Crystal; Space group; Case; measured; Theory; Remark; Result
Ge3AsP2; C2/m; sheet, 2-layer slab; -; r²SCAN+D3(BJ); -; cleavage energy E_cl 0.4 J/m^2
Sc4AsSe4; I4/m; -; -; PBEsol; -; average volume per atom 22 Å³/atom
MgHg2ZnS4; R3m; (11-20) surface, 4.0 Å film; -; HSE06; -; theoretical electronic band gap 3.3 eV
wolframite-type nickel molybdate; -; Mo-site Lu, 1 of 8 replaced; undoped NiMoO4 (P2/c): band gap 1.7 eV (polycrystal, 295 K, optical reflectance edge); r2SCAN; not the ground state; "theoretical largest gap near E_F 0.306 eV; theoretical energy gap between occupied and unoccupied states 0.000 eV"
ordered MgS0.25Te0.75; Pmn21; S-site As, 1 of 4 replaced; -; LDA; -; "total magnetization of the cell 0.993 μ_B; largest single-site spin moment (m_max) 0.243 μ_B"
Cd5S2Te3; Imm2; (100) surface, 8.8 Å film; -; GAM; -; VBM depth below vacuum 5.5 eV
In6AlGaPtO8; F-43m; -; -; HSE06; -; theoretical electronic band gap 1.8 eV
Ta3Ni; Pm-3n; neutral interstitial N, 32-atom supercell; -; HSE06; -; density of states within about 0.4 eV of the Fermi energy 0.660 states/eV per atom
Ba2MgH6; Fm-3m; (111) surface, 18.4 Å thick film; -; PBEsol; -; surface energy σ 0.3 J/m^2
Y2SSeH2; P-3m1; (11-20) surface, 5.6 Å thick film; -; r2SCAN; -; VBM depth below vacuum 5.0 eV
Al5As3Sb2; R3m; -; -; PET-MAD-S 1.6 (machine-learned potential); -; "stiffness matrix element C44 30.64 GPa; Poisson's ratio (Hill) 0.262; estimated Vickers hardness (empirical correlation) 5.072 GPa; polycrystalline longitudinal elastic wave velocity v_l 5.150 km s⁻¹; speed of sound (shear waves, polycrystal) 2.924 km s⁻¹; Debye temperature from elastic constants 328.8 K"
Nb2NiAl3; P63/mmc; neutral missing Al atom, pure-element reservoirs, 36-atom supercell; -; MACE-MPA-0 (machine-learned potential); -; E_f 2.4 eV
SrInClBr2; P21/m; -; -; vdW-DF3-opt2; -; theoretical electronic band gap 2.9 eV
Cs2TiBr5I; I4mm; -; -; PBEsol; -; lowest optical-branch frequency at the BZ center (negative for an imaginary mode) 29.64 1/cm
ordered Mg0.75Zn0.25O; Imm2; (100) surface, 8.7 Å thick film; -; r2SCAN; -; EA 2.4 eV
Bi2SSeI2; Pm; sheet, 1-layer slab; -; PET-OMAD-S+D3(BJ) (machine-learned potential); -; enthalpy of formation -0.5 eV/atom